Formula  Space group  System  lab value  Method  Remark  Result
InS  P-6m2  cell parameters taken from InSe  unstrained InS (Pnnm): highest zone-centre phonon = 317.6 cm⁻¹ (single crystal, 300 K, Raman scattering)  CHGNet 0.3.0+D3(BJ) (machine-learned potential)  without LO-TO splitting  maximum zone-center phonon frequency (no LO-TO splitting) 199 cm-1
GaSb3Se3Te3  Cm  -  -  PBE+D3(BJ)  doubtful  average DOS within approximately ±0.2 eV of the Fermi level 0.049 states/eV per atom
CdZnPbO4  Pmma  -  -  r2SCAN meta-GGA  without LO-TO splitting  maximum zone-center phonon frequency (no LO-TO splitting) 606 cm-1
rock-salt CsI  -  -  CsI (Pm-3m): highest zone-centre phonon = 63.71 cm⁻¹ (measured phonon dispersion)  r2SCAN meta-GGA  without LO-TO splitting  maximum zone-center phonon frequency (no LO-TO splitting) 62 cm-1
GeSn2C3  P3m1  P = 8 GPa  -  DFT-LDA  -  average DOS within approximately ±0.2 eV of the Fermi level 0.249 states/eV per atom
PdCd  P-6m2  -  -  DFT (PBE)  -  average DOS within approximately ±0.2 eV of the Fermi level 0.410 states/eV per atom; Fermi-surface average of v_F 7.860 10⁵ m/s; isotropic shear modulus μ (Hill approximation) 29.93 GPa; VRH Young's modulus 81.80 GPa; elastic stiffness constant C11 115.8 GPa; elastic stiffness constant C12 79.46 GPa
ScAgSe2  R3m  -  -  mBJ  -  hole effective mass (harmonic mean over directions) 0.453 m_0
zinc-blende CdS  -  uniaxial strain ε = +3% along [001]  unstrained CdS (F-43m): volume = 24.81 Å³/atom (diffraction)  PET-OMAD-S (machine-learned potential)  -  volume 25 Å3/atom
In2O3  P-3m1  -  -  DFT (PBE)  doubtful: it includes the strain energy of another functional's geometry  ΔE (vs. Ia-3 phase) 168.4 meV per atom
GaInAl2N4  P4/mmm  P = 2 GPa  -  revPBE  -  calculated VBM–CBM gap 1.3 eV
Sb2STe2  R3m  -  -  PBE+D3(BJ)  doubtful: the k-points may have missed a band edge, or a crossing of bands  calculated VBM–CBM gap 0.4 eV
Sn2GeSiO8  I-4  -  -  DFT (PBEsol)  -  E_f -1.9 eV per atom
BaPbO3  Imma  -  -  r2SCAN meta-GGA  without LO-TO splitting  maximum zone-center phonon frequency (no LO-TO splitting) 614 cm-1
Sr2ZnS3  Pnma  under biaxial strain of +2.4% in the (001) plane  -  DFT (PBE)  -  CBM effective mass 0.37 m_0
Al8Te2Se3S3  P3m1  -  -  PBE+D3(BJ)  -  E_f -0.6 eV per atom
AcCl3  P63/m  -  -  DFT (PBEsol)  -  calculated lowest direct band-gap energy E_dir 4.973 eV